{"formula": "C2BiO3", "sg": "C2/m", "xc": "HSE06", "calculated smallest direct gap [eV]": 3.777}
{"formula": "indium bismuthide", "sg": "Fm-3m", "xc": "WC", "bulk modulus [GPa]": 50}
{"formula": "bismuth niobate", "sg": "Cmc2₁", "case": "[010] axis strained uniaxially by +2%", "xc": "HSE06", "calculated smallest direct gap [eV]": 3.926, "measured": "BiNbO4 (P-1): optical gap = 3.36 eV (at an unstated temperature, by diffuse reflectance, on a polycrystal)"}
{"formula": "ordered Mg₀.₅Zn₀.₅S", "sg": "P-4m2", "case": "+1.5% (001) biaxial strain, out-of-plane dimension fixed", "xc": "HSE06", "calculated band gap [eV]": 3.61}
{"formula": "Pt8Sn", "sg": "I4/mmm", "case": "+1.6% biaxial strain in the (110) plane", "xc": "PET-OMat-S (machine-learned potential)", "energy relative to the unstrained cell [meV/atom]": 2.116, "mean in-plane stress, positive in tension [GPa]": 1.208}
{"formula": "ZnAg₂SiTe₃S", "sg": "P1", "xc": "HSE06", "volume [Å³ per atom]": 27.6}
{"formula": "calcium magnesium sulfide CaMg₂S₃", "sg": "C2/m", "xc": "PBEsol", "calculated band gap [eV]": 2.95}
{"formula": "strontium magnesium platinum silicide SrMgPt₂Si₂", "sg": "P-3m1", "xc": "LDA", "density of states within about 0.2 eV of the Fermi level [states/eV per atom]": 0.376}
{"formula": "VMoCl6", "sg": "R-3", "xc": "HSE06", "density [g/cm³]": 3.352, "mean distance to the nearest neighbour [Å]": 2.402, "lattice constant a [Å]": 6.120, "lattice constant c [Å]": 16.48, "mean distance from the Cl site to its 2 nearest neighbours [Å]": 2.423}
{"formula": "W-Ir-Cu-Ni compound W₂Ir₄CuNi", "sg": "P4/nmm", "xc": "PBEsol", "density of states within about 0.4 eV of the Fermi level [states/eV per atom]": 0.678}
{"formula": "Ba4Hg2AsP3", "sg": "P1", "case": "P1 order with 38% unlike pairs", "xc": "HSE06", "density [g/cm³]": 5.969, "mean distance to the nearest neighbour [Å]": 2.882, "lattice constant a [Å]": 9.007, "lattice constant b [Å]": 8.949, "lattice constant c [Å]": 9.161}
{"formula": "MgLaAgSn2", "sg": "I-4m2", "xc": "PBEsol", "density of states within about 0.2 eV of the Fermi level [states/eV per atom]": 0.588}
{"formula": "HfZr₂Pt₂NiAl₃", "sg": "Cm", "xc": "PBEsol", "volume [Å³ per atom]": 16.7}
{"formula": "C₂H₈ClNOGe", "sg": "P-1", "case": "at 4.5 GPa", "xc": "HSE06+D3", "lattice constant a [Å]": 5.315, "lattice constant b [Å]": 5.925, "lattice constant c [Å]": 8.270, "density [g/cm³]": 2.312, "mean distance to the nearest neighbour [Å]": 1.307}
{"formula": "lead cadmium sulfide Pb₂CdS₃", "sg": "I4/mmm", "case": "+1.5% (110) biaxial strain, out-of-plane dimension fixed", "xc": "r2SCAN", "energy relative to the unstrained cell [meV/atom]": 4.071, "mean in-plane stress, positive in tension [GPa]": 1.617}
{"formula": "TiVSTe₃", "sg": "P3m1", "xc": "HSE06", "calculated band gap [eV]": 0.00}